Calculated properties

Crystal, Space group, Case, Theory, Remark, Result, expt.
Cs2SbSnH, P-1, "Ti substituting for Sb, 1 in 6", r2SCAN, -, net magnetic moment of the simulation cell (spin only) 1 μB; max. atomic spin moment ms 1.106 μB, -
Ba₃MgGe₂, "Ibam, No. 72", "(010) surface, 23.0 Å slab", LAK, doubtful: it includes the strain energy of another functional's geometry, γ_surf 0.39 J/m2, -
cubic Laves phase ytterbium dialuminide, -, "Ni-for-Al substitution, substitution level 1/16", r2SCAN+rVV10, -, energy of substitution -0.01 eV, -
Pd7Ni5, C2/m, -, MACE-MPA-0 (machine-learned potential), -, Hill shear modulus 58.41 GPa; E_VRH 157.2 GPa; Poisson's ratio νH in the Hill approximation 0.345; polycrystalline longitudinal elastic wave velocity vl 4.853 km s⁻¹; vt (polycrystal) 2.358 km s⁻¹; Debye temperature from elastic wave velocities 329.9 K, -
Mn₄GeS₈, "F-43m, No. 216", "(001) surface, 13.9 Å slab", r2SCAN+rVV10, -, work function 5.18 eV, -
Fe₄Al₃Ge, "P4/mmm, No. 123", "Pb-for-Al substitution (site 2 of 2), substitution level 1/12", PBEsol, -, energy of substitution 3.11 eV, -
TiCuAl4, I4/mmm, "Zr substituting for Ti, 1 in 4", HSE06, -, electronic density of states near the Fermi level (within about 0.4 eV) 0.594 states/eV per atom, -
TiTa₂Ru₄Al, -, "film with its surfaces parallel to the (110) planes, thickness ≈ 9 Å, Ag substituted for the outermost Al", r2SCAN, -, work function 4.72 eV, -
BaSr₃O₃, "R3m, No. 160", -, r2SCAN, -, formation enthalpy -2.35 eV/atom, -
Mg₄Cd₄S₄TeSe₃, "I4/mmm, No. 139", -, PET-MAD-S 1.6 (machine-learned potential), doubtful: the cell and its end members may not have kept one structure, "E_mix (ref. MgCdSSe and MgCdSTe, both P4/mmm) 7.583 meV/atom", -
ordered Mg₀.₅Hg₀.₅S, "Pmc2₁, No. 26", "(110) surface, 10.6 Å slab", v2-sregTM, -, computed energy gap 1.88 eV, -
YAgSe₂, "P-3m1, No. 164", -, HSE06, -, cell volume per atom 24.2 Å3/atom, -
Ba2BiTaO6, R-3, "Al substituting for Bi, 1 in 4", PBEsol, -, lattice constant a 5.982 Å; c-axis lattice parameter 14.50 Å; average bond length at the dopant site (6 nearest neighbors) 2.135 Å; relative change in volume per atom -3.611 %, -
Ti₁₂Zn₂AlGa, "Fm-3, No. 202", -, SevenNet-0 (machine-learned potential), -, vt (polycrystal) 1.884 km s⁻¹; Debye temperature from elastic wave velocities 251.2 K, -
Li₂SnI₄, "P-1, No. 2", "Ga-for-Sn substitution, substitution level 1/5", HSE06, "doubtful: the cells may differ in a second way, such as a distortion that only some of them made, so their differences needn't come from the stated change", computed widest band gap in the vicinity of the Fermi level 2.062 eV; computed energy of the lowest unoccupied state relative to the highest occupied state 0.000 eV, -
Zr3RuFe2, P4/mmm, -, r2SCAN, doubtful, Hill shear modulus 39.98 GPa; E_VRH 108.2 GPa; stiffness matrix element C11 241.5 GPa; stiffness matrix element C12 74.76 GPa; stiffness matrix element C13 65.90 GPa; stiffness matrix element C33 211.1 GPa, -
Cs₃K₂RbS₆, "Imm2, No. 44", -, PBEsol, -, "Hill shear modulus 4.36 GPa; E_VRH 11.87 GPa; maximum zone-centre phonon frequency ω_max of the modelled cell 484.5 cm^-1; E_mix (ref. CsRbS₂ and CsKS₂, both Imm2) -0.102 meV/atom; Poisson's ratio νH in the Hill approximation 0.362; polycrystalline longitudinal elastic wave velocity vl 2.695 km s⁻¹", -
Ag2IrF6, P-31m, "Hg substituting for Ag, 1 in 6", r2SCAN, doubtful, electronic density of states near the Fermi level (within about 0.4 eV) 0.340 states/eV per atom, -
LaCoBN, "P4/nmm, No. 129", -, MACE-MPA-0 (machine-learned potential), -, formation enthalpy -1.00 eV/atom, -
CsScS₂, "P6₃/mmc, No. 194", -, PBEsol, -, me* 0.52 m0, -
diiron boride, "I4/mcm, No. 140", "Ti-for-Fe substitution, substitution level 1/16", r2SCAN, doubtful, energy of substitution -0.19 eV, -
BaZnIn, "C2/m, No. 12", "(010) surface, 7.5 Å slab", PBEsol, -, computed energy gap 0.00 eV, -
YAuBi₂, "P4/mmm, No. 123", "Sn-for-Bi substitution, substitution level 1/16", MACE-MPA-0 (machine-learned potential), -, energy of substitution -0.18 eV, -
Na2CrF4, P21/c, -, r2SCAN+rVV10, -, cell volume per atom 12.4 Å3/atom, volume 12.92 Å³/atom (diffraction)